Calculated properties

Ta3W13 (space group Amm2), Hf substituting for Ta (next to 2 Ta and 6 W), 1 in 6; PBEsol; DOS near EF (about ±0.4 eV) 0.399 states/eV per atom
SnVS4 (space group Imma); MACE-MPA-0 (machine-learned potential); VRH shear modulus G 23.81 GPa; E_Hill 59.78 GPa; polycrystalline Poisson's ratio ν (Hill average) 0.255; vL (polycrystal) 4.358 km/s; vt (polycrystal) 2.498 km/s; θD from elastic constants 296.6 K
Ca2Pt3CuAl4 (space group P-4m2), neutral Ca-on-Pt antisite (5-fold site), 30-atom cell, from the pure elements; MACE-MPA-0 (machine-learned potential); formation energy 4.32 eV
V2MnBaLi2O8 (space group P-3), neutral Vac_Li center, relative to the pure elements, supercell of 42 atoms; HSE06 (remark: doubtful: it includes the strain energy of another functional's geometry); formation energy 4.14 eV
Cu5AuAg2 (space group Cmmm); GAM; calculated VBM–CBM gap 0.00 eV
Ga3Sr2 (space group Fdd2), (100) surface plane, 15.6 Å slab; r2SCAN; E_surf 0.70 J m-2
TiMg2O4 (space group P4_122), Au_Mg center (4-fold site), 1 of 8 replaced; PBEsol (remark: doubtful: the moment doesn't fit the electron count, so bands are partly filled on this k-mesh); calculated largest Eg near the Fermi energy 1.944 eV; calculated energy gap between occupied and unoccupied states 0.000 eV
Cu2Sr2SSeF2 (space group P4mm), neutral Cu_Se center, relative to the pure elements, supercell of 32 atoms; SevenNet-0+D3(BJ) (machine-learned potential); formation energy 3.47 eV
Ta4BaLi3O12 (space group Im-3), neutral Ta_Li center, relative to the pure elements, supercell of 40 atoms; PBEsol; formation energy 4.40 eV
Sr2Ag (space group Pnma), (001) surface, 11.1 Å film; HSE06; calculated VBM–CBM gap 0.00 eV
InPd (space group P2_13), (001) surface plane, 7.8 Å slab; r2SCAN+D3(BJ)-ATM; calculated VBM–CBM gap 0.00 eV [experimental value: bulk InPd (B2, Pm-3m): band gap = 0 eV (a metal, no gap)]
Sn2Au4Sb (space group P2_1/m), Ga_Au center (7-fold site), 1 of 16 replaced; r2SCAN; substitution energy E_sub 0.34 eV
VCaGe3 (space group P6_3/mmc), (10-10) surface plane, 5.3 Å slab; r2SCAN; E_surf 1.01 J m-2
Cu2NiCo2 (space group I4mm), (110) surface plane, 3.5 Å slab; EAM (force field); E_surf 1.86 J m-2
Ti2GaCuO6 (space group R3), Co_Cu center, 1 of 4 replaced; PBEsol; net spin magnetic moment per cell 2 μB; maximum local spin moment 1.940 μB
Sn2Cu5Ag (space group Pmm2), Sb_Sn center (site 2 of 2), with 12.5% antimony; r2SCAN; DOS near EF (about ±0.4 eV) 0.236 states/eV per atom
AlB2N3 (space group Pm), Sb_N center (site 4 of 6), 1 of 36 replaced; rev-vdW-DF2 (remark: doubtful: it includes the strain energy of another functional's geometry); substitution energy E_sub 9.89 eV
AlNi3 (space group Pmmn); MS-PBEl (remark: doubtful: it includes the strain energy of another functional's geometry); formation energy per atom -0.41 eV atom⁻¹ [experimental value: AlNi3 (Pm-3m): formation enthalpy = -162 kJ/mol (solution calorimetry)]
LaTiSi (space group P4/nmm); WC; DOS near EF (about ±0.4 eV) 1.242 states/eV per atom
Sc4Te3SeCl4 (space group Fmm2); r2SCAN+D3(BJ); average volume per atom 27.6 Å^3/atom
CoPd3Ni3 (space group Imm2), (110) surface, 10.6 Å film; r2SCAN; total magnetic moment per atom 0.79 μB/atom
Ni5CoMnFe5 (space group Cm); HSE06 (remark: doubtful: it includes the strain energy of another functional's geometry); formation energy per atom -0.06 eV atom⁻¹
InIrGd (space group P31m); PBEsol; lattice parameter a 7.434 angstrom; cell parameter along the c axis 3.944 angstrom
InAu3 (space group Pm-3m), neutral N_i center, cell size N_atoms = 32; r2SCAN+SOC; DOS near EF (about ±0.4 eV) 0.329 states/eV per atom
TaLaGe, slab model of the (100) surface, thickness: approx. 8 Å, indexing: ordered cell, substitution: Y for outermost La; PBEsol; mean nearest-neighbor separation 2.776 angstrom; out-of-plane distance between the outermost atoms 6.183 angstrom; substituent–host nearest-neighbor distance in the film 2.948 angstrom
Zn4CdMg2O7 (space group Cm), neutral V_Mg center (site 1 of 2), cell size N_atoms = 28; PBEsol; net spin magnetic moment per cell 1.919 μB; maximum local spin moment 0.349 μB
Pd3AuSn6 (space group R-3m), (11-20) surface, 8.8 Å film; r2SCAN+SOC (remark: doubtful); DOS near EF (about ±0.2 eV) 0.407 states/eV per atom
Ni5Mo (space group P-62m), (10-10) surface plane, 15.1 Å slab; EAM (force field); E_surf 1.83 J m-2
RhLiRb2Br6 (space group P-3m1), (10-10) surface plane, 12.6 Å slab; TM; calculated VBM–CBM gap 1.79 eV
Ba2LaRuO6 (space group R-3), Cl substituting for O, 1 in 18; r2SCAN+D3(BJ) (remark: not the ground state; doubtful: it includes the strain energy of another functional's geometry); substitution energy E_sub 1.36 eV
AlCdAsSe (space group R3m), (11-20) surface plane, 4.1 Å slab; PBEsol; calculated VBM–CBM gap 2.25 eV
PdNiPt2Fe8 (space group C2/m); mBEEF (remark: doubtful: it includes the strain energy of another functional's geometry); formation energy per atom -0.16 eV atom⁻¹